Calculated properties

According to an independent-particle absorption spectrum (r2SCAN, shifted to HSE06's gap), α-Ca<sub>3</sub>Al<sub>2</sub>N<sub>4</sub> has a birefringence value (Δn) at λ = 589 nm of 0.053, a refractive index at 589 nm of 2.29 and a calculated blueshift of the optical absorption onset from the electronic band gap of 0.29 eV. At the DFT-r2SCAN level, ThNi<sub>2</sub>H<sub>2</sub> [P6/mmm, #191] shows an atomic volume of 11.3 A^3/atom. Measurements on it find a volume of 10.25 Å³/atom (diffraction).